Computed values

| Compound | Symmetry | System | lab value | Method | Remark | Cell volume per atom [Å3/atom] |
|---|---|---|---|---|---|---|
| triclinic C4H8N2O2Se | P-1, #2 | (010) plane strained biaxially by +0.5% | - | HSE06+D3 | - | 9.9 |
| orthorhombic IrZrSi | Pnma, #62 | - | - | PET-OMAD-S (machine-learned potential) | - | 15.8 |
| Ta3WGe3 | R3m | - | - | MACE-MPA-0 (machine-learned potential) | - | 17.0 |
| orthorhombic HfCuScSe4 | Imma, #74 | - | - | MACE-MPA-0+D3(BJ) (machine-learned potential) | - | 22.5 |
| ScInPbCl6 | P312 | - | - | SevenNet-0 (machine-learned potential) | - | 33.1 |
| monoclinic Pt2Mn | C2/m, #12 | - | - | SevenNet-0 (machine-learned potential) | - | 15.2 |
| tetragonal Au2Mg2Eu | I4/mmm, #139 | - | - | MACE-MPA-0 (machine-learned potential) | - | 23.5 |
| tetragonal Cu2AgI4 | P-42m, #111 | (110) plane strained biaxially by -1% | - | GFN1-xTB (tight binding) | - | 32.8 |
| triclinic CsB3S5 | P1, #1 | - | - | PET-OMat-S (machine-learned potential) | - | 24.7 |
| orthorhombic PdCo | Pmma, #51 | (001) plane strained biaxially by -1.5% | - | GGA-PBEsol | - | 12.5 |
| Pb6IrO | P-31m | - | - | SevenNet-l3i5 (machine-learned potential) | - | 26.7 |
| orthorhombic Sn4ZnAlIn4Mg2 | I222, #23 | - | - | HSE | - | 25.0 |
| rocksalt CdO | - | (110) plane strained biaxially by +2% | unstrained CdO (Fm-3m): volume = 12.95 Å³/atom (diffraction) | WC | - | 13.1 |
| monoclinic Al6CuRu2 | C2/m, #12 | pressure: 5 GPa | - | r²SCAN | - | 13.4 |
| rhombohedral Pb3WS4Se4 | R3m, #160 | - | - | SevenNet-l3i5 (machine-learned potential) | doubtful: it relaxed to a cell whose proportions differ from the given one's by over 8% | 30.6 |
| tetragonal NiIr8 | I4/mmm, #139 | (110) plane strained biaxially by +1% | - | r²SCAN | - | 14.1 |
| γ-SeO2 | - | (001) plane strained biaxially by -3% | unstrained SeO2 (P42/mbc): volume = 14.58 Å³/atom (139 K, diffraction) | PET-OMat-S+D3(BJ) (machine-learned potential) | - | 14.2 |
| orthorhombic GaKOSe | Pmm2, #25 | - | - | SevenNet-0 (machine-learned potential) | - | 23.3 |
| tetragonal ordered Pt2AgIn0.5Ga0.5 | P4/mmm, #123 | - | - | GGA-PBEsol | - | 15.8 |
| trigonal ordered VPtSe3.5Te0.5 | P3m1, #156 | without spin polarization | - | r2SCAN+D3(BJ) | - | 21.9 |
| monoclinic ordered CsHgBrI1.5Cl0.5 | Pm, #6 | +0.8% strain applied along the [001] axis | - | GGA-PBEsol | - | 43.5 |
| monoclinic ordered Sn0.5Ge0.5 | C2/m, #12 | (001) plane strained biaxially by +0.8% | - | PET-MAD-S 1.6 (machine-learned potential) | - | 29.2 |
| Au3PO6 | Cmmm | - | - | GGA-PBEsol | - | 12.7 |
| orthorhombic Au4Ag3InCo2 | Amm2, #38 | - | - | GGA-PBEsol | not the ground state | 16.0 |
| orthorhombic Mo13Nb3 | Amm2, #38 | - | - | PET-MAD-S 1.6 (machine-learned potential) | - | 16.1 |
| rhombohedral GaMo3Nb3Ge | R3, #146 | - | - | r2SCAN+rVV10 | - | 15.9 |
| cubic Co3Pt | Pm-3m, #221 | - | - | LDA | - | 11.4 |
| Ag2HfSO6 | Fm-3m | at 10 GPa | - | LAK | - | 10.2 |
| monoclinic YS2 | C2/m, #12 | - | - | GGA-PBEsol | - | 22.1 |
| AgRu | P4/mmm | - | - | WC | - | 15.1 |
| PtZn8 | I4/mmm | - | - | MACE-MPA-0 (machine-learned potential) | - | 14.6 |
| orthorhombic BiNS2Cl6 | Immm, #71 | - | - | rev-vdW-DF2 | - | 26.0 |